Simulation summary

Task: estimate the hybrid DFT (HSE06) result for Ge_{In} (site 2 of 2) in indium aluminum arsenide (In3Al2As5) (I-4m2, no. 119) (1/9 substitution).
Answer: calculated max. energy gap near EF 0.862 eV and calculated gap between the highest occupied and lowest unoccupied levels 0.000 eV

Q: What does WC give for Bi_{Sr} (5-fold site) in strontium tin oxide (Sr3Sn2O7) (Cmcm, no. 63) (1/6 substitution)?
A: The calculated max. energy gap near EF is 1.969 eV and the calculated gap between the highest occupied and lowest unoccupied levels is 0.000 eV.

Task: estimate the WC result for Al_{Si} (site 1 of 4) in Si (C2/m, no. 12) (2.08% Al doping).
Answer: calculated max. energy gap near EF 0.203 eV and calculated gap between the highest occupied and lowest unoccupied levels 0.000 eV
Experiment gives undoped Si (diamond-type) a band gap of 1.1 eV (indirect).

Task: estimate the hybrid DFT (HSE06) result for neutral As_{i} in Ga3Al2N2As3 (Cm, no. 8) (40-atom simulation cell).
Answer: calculated max. energy gap near EF 0.401 eV, calculated gap between the highest occupied and lowest unoccupied levels 0.401 eV, total magnetic moment per cell 1 μ_B and highest spin moment of any atom 0.132 μ_B

Q: What does AM05 give for As substituting for Te in CaGeTe2 (R-3m) (1 in 14)?
A: The calculated max. energy gap near EF is 1.619 eV and the calculated gap between the highest occupied and lowest unoccupied levels is 0.000 eV.

Q: What does DFT (r2SCAN) give for vanadium replacing silicon in tetragonal SiS2 (1/8 substitution)?
A: The calculated max. energy gap near EF is 0.851 eV and the calculated gap between the highest occupied and lowest unoccupied levels is 0.851 eV.

Q: What does DD-RSH-CAM give for Y substituting for Zr in SrZrP2O8 (P-1) (1 in 4)?
A: The calculated max. energy gap near EF is 4.834 eV, the calculated gap between the highest occupied and lowest unoccupied levels is 3.449 eV, the total magnetic moment per cell is 1 μ_B and the highest spin moment of any atom is 0.638 μ_B.

Q: What does PBE0 give for Ti_{Ga} in lithium zinc gallium selenide (LiZn2GaSe4) (I-42m, no. 121) (1/4 substitution) (remark: doubtful)?
A: The calculated max. energy gap near EF is 2.693 eV.

Q: What does hybrid DFT (HSE06) give for I substituting for S in a sheet of ZrS2 (1 in 24)?
A: The calculated max. energy gap near EF is 1.913 eV and the calculated gap between the highest occupied and lowest unoccupied levels is 0.000 eV.

Q: What does hybrid DFT (HSE06) give for Mo3Se4 (R-3)?
A: The calculated max. energy gap near EF is 1.496 eV and the calculated gap between the highest occupied and lowest unoccupied levels is 0.142 eV.
Measurements on Mo3Se4 (R-3) find a band gap of 0 eV (Chevrel phase, a metal, no gap).

Q: What does DFT (r2SCAN) give for Pb_{Ba} (4-fold site) in lithium barium rhenium nitride (LiBa2ReN4) (P21/m, no. 11) (1/8 substitution)?
A: The calculated max. energy gap near EF is 2.259 eV and the calculated gap between the highest occupied and lowest unoccupied levels is 2.259 eV.

Task: estimate the hybrid DFT (HSE06) result for Ga_{C} in SrMgC2O6 (R-3, no. 148) (1/8 substitution).
Answer: calculated max. energy gap near EF 5.699 eV, calculated gap between the highest occupied and lowest unoccupied levels 0.514 eV, total magnetic moment per cell 1 μ_B and highest spin moment of any atom 0.249 μ_B

Task: estimate the DFT-PBEsol result for YScO3 (Pnma).
Answer: calculated max. energy gap near EF 4.513 eV and calculated gap between the highest occupied and lowest unoccupied levels 4.513 eV
When YScO3 (phase not stated) is measured, the band gap is 5.8 eV (film, co-sputtered on Ge).

Q: What does mBJ give for Al3PO7 (R3m, no. 160)?
A: The calculated max. energy gap near EF is 7.688 eV and the calculated gap between the highest occupied and lowest unoccupied levels is 7.688 eV.

Task: estimate the hybrid DFT (HSE06) result for InGa2Al2N5 (I4mm).
Answer: calculated max. energy gap near EF 1.548 eV and calculated gap between the highest occupied and lowest unoccupied levels 1.548 eV

Task: estimate the hybrid DFT (HSE06) result for cesium palladium hydride (Cs2PdH2) (Pnnm, no. 58).
Answer: calculated max. energy gap near EF 2.557 eV and calculated gap between the highest occupied and lowest unoccupied levels 2.557 eV

Task: estimate the DFT (LDA) result for As substituting for O (site 3 of 4) in Bi2GeO5 (Cm) (1 in 20).
Answer: calculated max. energy gap near EF 0.583 eV and calculated gap between the highest occupied and lowest unoccupied levels 0.206 eV
As measured, Bi2GeO5 (orthorhombic, Cmc21) has an optical gap of 3.35 eV (powder, nanostructure, from absorption edge near 370 nm, nanosheet microflowers, UV-vis diffuse reflectance).

Q: What does hybrid DFT (HSE06) give for zinc selenide (ZnSe) (R3m, no. 160)?
A: The calculated max. energy gap near EF is 2.461 eV and the calculated gap between the highest occupied and lowest unoccupied levels is 2.461 eV.
Experimentally, ZnSe (F-43m) has a band gap of 2.6 eV (0 K).

Task: estimate the DD-RSH-CAM result for Ge substituting for N (site 6 of 8) in ZnN6 (C2) (1 in 48).
Answer: calculated max. energy gap near EF 4.061 eV, calculated gap between the highest occupied and lowest unoccupied levels 4.061 eV, total magnetic moment per cell 1 μ_B and highest spin moment of any atom 0.257 μ_B

Task: estimate the DFT (r2SCAN) result for Cd_{Hg} in mercury zinc sulfide (HgZnS2) (Pmc21, no. 26) (25% Cd doping).
Answer: calculated max. energy gap near EF 1.171 eV and calculated gap between the highest occupied and lowest unoccupied levels 1.171 eV

Q: What does hybrid DFT (HSE06) give for a neutral In vacancy in InAlI4 (P21/m) (24-atom cell)?
A: The calculated max. energy gap near EF is 2.649 eV, the calculated gap between the highest occupied and lowest unoccupied levels is 0.750 eV, the total magnetic moment per cell is 1 μ_B and the highest spin moment of any atom is 0.337 μ_B.

Task: estimate the SCAN result for Bi_{As} in cadmium arsenide (CdAs2) (I4122, no. 98) (6.25% Bi doping).
Answer: calculated max. energy gap near EF 0.348 eV and calculated gap between the highest occupied and lowest unoccupied levels 0.348 eV
Experimentally, undoped CdAs2 (I4122) has a band gap of 1.0 eV (298 K).

Q: What does hybrid DFT (HSE06) give for neutral V_{Br} (site 2 of 2) in cesium potassium bromide (CsK2Br3) (Immm, no. 71) (30-atom simulation cell)?
A: The calculated max. energy gap near EF is 4.372 eV, the calculated gap between the highest occupied and lowest unoccupied levels is 0.352 eV, the total magnetic moment per cell is 1 μ_B and the highest spin moment of any atom is 0.024 μ_B.

Q: What does DFT (r2SCAN) give for SrCrF4 (I4/mcm)?
A: The calculated max. energy gap near EF is 2.663 eV and the calculated gap between the highest occupied and lowest unoccupied levels is 2.663 eV.

Q: What does hybrid DFT (HSE06) give for Ga2Al3P3Sb2 (Cm, no. 8)?
A: The calculated max. energy gap near EF is 1.278 eV and the calculated gap between the highest occupied and lowest unoccupied levels is 1.278 eV.

Task: estimate the DFT (r2SCAN) result for Cd4SSe2Te (Pma2).
Answer: calculated max. energy gap near EF 0.863 eV and calculated gap between the highest occupied and lowest unoccupied levels 0.863 eV

Q: What does DD-r²SCANH give for neutral C_{i} in NiC2N2S2 (C2/m, no. 12) (42-atom simulation cell)?
A: The calculated max. energy gap near EF is 1.806 eV, the calculated gap between the highest occupied and lowest unoccupied levels is 1.806 eV, the total magnetic moment per cell is 10 μ_B and the highest spin moment of any atom is 1.575 μ_B.
As measured, undoped NiC2N2S2 (C2/m) has a band gap of 2.5 eV (powder, diffuse reflectance).

Task: estimate the DFT (r2SCAN) result for As substituting for P in monazite-type BiPO4 (P21/c) (1 in 4).
Answer: calculated max. energy gap near EF 4.108 eV and calculated gap between the highest occupied and lowest unoccupied levels 4.108 eV
In the lab, undoped BiPO4 (P21/c) shows a band gap of 3.92 eV (powder, diffuse reflectance).

Task: estimate the N12 result for a neutral Mg vacancy (3-fold site) in RbMg4Sb3 (R-3m) (32-atom cell).
Answer: calculated max. energy gap near EF 0.252 eV and calculated gap between the highest occupied and lowest unoccupied levels 0.000 eV

Task: estimate the hybrid DFT (HSE06) result for As_{Se} (site 1 of 2) in Mg3Se2Te (Cc, no. 9) (1/16 substitution).
Answer: calculated max. energy gap near EF 1.771 eV, calculated gap between the highest occupied and lowest unoccupied levels 1.029 eV, total magnetic moment per cell 1 μ_B and highest spin moment of any atom 0.441 μ_B

Task: estimate the hybrid DFT (HSE06) result for N_{O} (site 6 of 7) in lead zirconium oxide (PbZr3O7) (P21/m, no. 11) (1/28 substitution) (remark: doubtful: a hybrid seldom loses a moment, so this one has probably kept a false state from its start).
Answer: calculated max. energy gap near EF 3.936 eV, calculated gap between the highest occupied and lowest unoccupied levels 0.000 eV, total magnetic moment per cell 0.000 μ_B and highest spin moment of any atom 0.000 μ_B

Q: What does hybrid DFT (HSE06) give for Si_{P} in CuPS3 (P42/mnm, no. 136) (1/8 substitution)?
A: The calculated max. energy gap near EF is 2.186 eV and the calculated gap between the highest occupied and lowest unoccupied levels is 0.000 eV.
Measurements on undoped CuPS3 (P42/mnm) find a band gap of 2.2 eV (298 K, UV-vis diffuse reflectance).